At the PBEsol level, Sr2GeSiN4 (I-4, No. 82) shows a volume of 13.6 Å3/atom.

According to r2SCAN, In4GeSb2Se (I-42m) (on the lattice of In4GeSb2Te) has a mean nearest-neighbour distance of 2.741 angstrom and an average nearest-neighbor distance at the 4-coordinate Se site of 2.849 angstrom.

According to PBEsol, Li2CdSiSe2Te2 (Fmm2, No. 42) (remark: doubtful) has an average electron effective mass of 0.24 mₑ.

According to PBEsol, ScPtPdZn (I-4m2, No. 119) has a resistivity ρ at 300 K of 8.9 uOhm cm.

At the SOGGA11 level, SnPb3STeSe2 (Pmm2, No. 25) shows a volume of 28.5 Å3/atom.

According to HSE06, RbNbS3 (Amm2, No. 38) has a calculated smallest direct gap of 1.669 eV and a hole effective mass mh* harmonically averaged over directions of 0.570 mₑ.

At the MACE-MPA-0 (machine-learned potential) level, Mg4Zn2GeO8 (I4/mmm, No. 139) shows a Hill-averaged shear modulus GH of 78.84 GPa, an E_VRH of 198.1 GPa, a highest zone-center phonon frequency of the computed cell of 557.8 cm-1, a mixing energy relative to Mg6GeO8 and Zn6GeO8 in the Fm-3m structure of -7.265 meV/atom, a Hill-averaged Poisson ratio of 0.257 and a longitudinal wave velocity of the polycrystalline aggregate of 7.272 km/s.

According to MACE-MPA-0+D3(BJ) (machine-learned potential), Ca2Al2Se5 (P-3m1, No. 164) (+1.5% isotropic strain within the (0001) plane) has a strain-induced change in total energy of 3.030 meV/atom and a mean in-plane stress σ∥ (positive = tensile) of 1.227 GPa.

According to PBEsol, In3AlBi4 (P-43m, No. 215) has a longitudinal wave velocity of the polycrystalline aggregate of 2.875 km/s, a transverse elastic wave velocity in the polycrystal of 1.462 km/s and a Debye characteristic temperature from elastic data of 147.2 K.

As measured, Al2O3 (R-3c) has a volume of 8.47 Å³/atom (diffraction). According to HSE06, Rh2O3(II)-type Al2O3 has a volume of 8.3 Å3/atom.

According to r2SCAN, FeNi2ZnN (P4/mmm, No. 123) has a maximum site-projected spin moment of 2.448 μB.

At the r2SCAN+D3(BJ) level, HgHBr (P1, No. 1) (remark: doubtful) shows a volume of 25.7 Å3/atom.

According to LDA, MgZnO2 (P4/mmm, No. 123) (-0.5% [110] uniaxial strain) has a strain-induced change in total energy of 0.186 meV/atom and a longitudinal stress in uniaxial tension (+) or compression (−) of -1.146 GPa.

At the r2SCAN+D3(BJ) level, ZnCdAl2Cl8 (P1) shows a highest zone-center phonon frequency of the computed cell of 545.0 cm-1 and a mixing energy relative to CdAlCl4 and ZnAlCl4 in the P-1 structure of -1.462 meV/atom.

At the PBEsol level, La2Zn2I (P-6m2, No. 187) (remark: without LO-TO splitting) shows a maximum zone-center phonon frequency (no LO-TO splitting) of 209 cm-1.

At the PBEsol level, BaHfN2 (P4/nmm) shows a volume of 17.5 Å3/atom.